DFT results

* Ni2Ge3O8 (C2/m, no. 12): r2SCAN+U modulus of rigidity (G) 80 GPa, Young modulus 207 GPa
* sulfohalite (Na6S2O8ClF): r2SCAN modulus of rigidity (G) 30 GPa, Young modulus 74 GPa
* In2Ag2SeS3 (C2, no. 5): r2SCAN+rVV10 modulus of rigidity (G) 13 GPa, Young modulus 36 GPa
* K3O3N (I4cm, no. 108): r2SCAN modulus of rigidity (G) 13 GPa, Young modulus 33 GPa
* cubic K2SiF6: r2SCAN modulus of rigidity (G) 12 GPa, Young modulus 30 GPa
* CrCa2O4 (Pna21, no. 33): r2SCAN+U modulus of rigidity (G) 48 GPa, Young modulus 124 GPa
* Gd3NCl6 (P-1, no. 2): r2SCAN+rVV10 modulus of rigidity (G) 24 GPa, Young modulus 60 GPa
* BiCsO2 (C2/c, no. 15): r2SCAN+rVV10 modulus of rigidity (G) 14 GPa, Young modulus 35 GPa
* Mo6Ta5Hf (Immm, no. 71): r2SCAN modulus of rigidity (G) 63 GPa, Young modulus 172 GPa
* ordered MgTe0.75Se0.25 (Pmn21, no. 31): r2SCAN modulus of rigidity (G) 14 GPa, Young modulus 38 GPa
* CuCo3LaC (P6/mmm, no. 191): r2SCAN modulus of rigidity (G) 75.7 GPa, Young modulus 195 GPa
* zinc blende CdTe (F-43m, no. 216): r2SCAN+rVV10 modulus of rigidity (G) 14 GPa, Young modulus 36.8 GPa [experiment: shear modulus = 14.2 GPa, Young's modulus = 37 GPa (zincblende)]
* Mn2YGeC (Cmcm, no. 63): r2SCAN modulus of rigidity (G) 70 GPa, Young modulus 169 GPa
* CuGeAsTe (R3m, no. 160): r2SCAN+rVV10 modulus of rigidity (G) 21 GPa, Young modulus 58 GPa
* wurtzite HgSe (P63mc, no. 186): r2SCAN+rVV10 modulus of rigidity (G) 12 GPa, Young modulus 34 GPa [experiment: HgSe (F-43m): shear modulus = 14.8 GPa (isotropic average of measured elastic constants)]
* HgLi2Cl4 (I-42m, no. 121): r2SCAN+rVV10 modulus of rigidity (G) 5 GPa, Young modulus 13 GPa
* TaLi7O6 (R3, no. 146): r2SCAN modulus of rigidity (G) 64 GPa, Young modulus 160 GPa
* AlV (Cmmm, no. 65): PBEsol modulus of rigidity (G) 85 GPa, Young modulus 215 GPa
* LuSb3O9 (Cc, no. 9): r2SCAN+rVV10 modulus of rigidity (G) 38 GPa, Young modulus 102 GPa
* BiSb (R3m): r2SCAN+rVV10 modulus of rigidity (G) 22 GPa, Young modulus 56 GPa
* GaNiY3S7 (P63, no. 173): r2SCAN modulus of rigidity (G) 38 GPa, Young modulus 96 GPa
* CoV2Ti2 (I4/mmm, no. 139): r2SCAN modulus of rigidity (G) 63 GPa, Young modulus 168 GPa
* LuAuIn (P-62m): r2SCAN modulus of rigidity (G) 46 GPa, Young modulus 119 GPa
* Mg3ZnS4 (Pmn21): r2SCAN modulus of rigidity (G) 23 GPa, Young modulus 62 GPa